Calculated properties

Crystal	Symmetry	Case	Theory	Result	measured
Fe-Co-Ni compound Fe₂CoNi	P4/mmm, #123	-	GGA-PBEsol	lattice constant a 2.869 Å; lattice constant c 5.334 Å; density 8.674 g/cm³; mean distance to the nearest neighbour 2.426 Å; mean distance from Fe to its 14 nearest neighbours 2.588 Å	-
Rh-Co compound Rh₃Co₇	P3m1, #156	Fe-on-Co substitution (Fe_{Co}) (site 2 of 7), 4.76% Fe-doped	r2SCAN meta-GGA	lattice constant a 2.588 Å; lattice constant c 20.54 Å; mean distance from the doped site to its 12 nearest neighbours 2.538 Å; change in volume per atom 0.230 %	-
WSnSe₄ (tungsten tin selenide)	P-6m2, #187	Bi-on-Sn substitution (Bi_{Sn}), substituted fraction x = 1/4	PBE+D3(BJ)	lattice constant a 3.469 Å; lattice constant c 13.02 Å; mean distance from the doped site to its 6 nearest neighbours 2.829 Å; change in volume per atom 1.259 %	-
GeSiP₂	Cm, #8	-	GGA-PBEsol	lattice constant a 6.521 Å; lattice constant b 3.457 Å; lattice constant c 6.541 Å; density 4.066 g/cm³; mean distance to the nearest neighbour 2.350 Å; β of the conventional cell 115.7 °	-
C49 hafnium digermanide	-	-	GGA-PBEsol	lattice constant a 3.789 Å; lattice constant b 14.74 Å; lattice constant c 3.754 Å	a = 3.815, b = 15.004, c = 3.78 Å (diffraction, on the paper's own axes)
Ti-Nb-Co-Al compound Ti₂NbCo₈Al	Pmm2, #25	-	GGA-PBEsol	lattice constant a 4.630 Å; lattice constant b 4.632 Å; lattice constant c 6.561 Å	-
SnS₂ (tin disulfide)	-	isolated sheet	DFT-LDA	lattice constant a 3.618 Å; mean distance to the nearest neighbour 2.553 Å; height between the outermost atoms 2.936 Å; mean distance from S to its 3 nearest neighbours 2.553 Å	-
Ta2Mo2S7Te	Cm	-	PBE+D3(BJ)	lattice constant a 25.30 Å; lattice constant b 3.217 Å; lattice constant c 5.679 Å; β of the conventional cell 102.3 °	-
WMoSe₃Te	P3m1, #156	Fe-on-W substitution (Fe_{W}), substituted fraction x = 1/4	rev-vdW-DF2	lattice constant a 3.364 Å; lattice constant c 13.22 Å; mean distance from the doped site to its 6 nearest neighbours 2.556 Å; change in volume per atom -0.317 %	-
GeZrO₄	P2₁/m, #11	-	GGA-PBE	lattice constant a 5.628 Å; lattice constant b 3.715 Å; lattice constant c 7.042 Å; density 5.260 g/cm³; mean distance to the nearest neighbour 1.857 Å; β of the conventional cell 102.3 °	-
shandite-type Co₃Pb₂S₂	-	Al-on-Pb substitution (Al_{Pb}) (8-fold site), 12.5% Al-doped	r2SCAN meta-GGA	lattice constant a 5.448 Å; lattice constant c 13.93 Å; mean distance from the doped site to its 8 nearest neighbours 2.715 Å; change in volume per atom -1.911 %	-
zincblende mercury selenide	F-43m, #216	As-on-Se substitution (As_{Se}), substituted fraction x = 1/16	r2SCAN meta-GGA	lattice constant a 6.174 Å; mean distance from the doped site to its 4 nearest neighbours 2.552 Å; change in volume per atom -0.472 %	-
HfTaPtSe₆ (hafnium tantalum platinum selenide)	-	isolated sheet	DFT-LDA	lattice constant a 3.592 Å; lattice constant b 18.19 Å; height between the outermost atoms 3.310 Å	-
TaWSSe₃	P3m1, #156	-	PBE+D3(BJ)	lattice constant a 3.319 Å; lattice constant c 12.55 Å	-
Bi₂Sb₂S₃Se₃	Pm, #6	P-on-S substitution (P_{S}) (site 4 of 6), 16.7% P-doped	PBE+D3(BJ)	lattice constant a 11.15 Å; lattice constant b 3.957 Å; lattice constant c 11.48 Å; mean distance from the doped site to its 3 nearest neighbours 2.670 Å; change in volume per atom -1.144 %	-
LiMg6GaO8	P4/mmm	-	GGA-PBE	lattice constant a 4.233 Å; lattice constant c 8.489 Å	-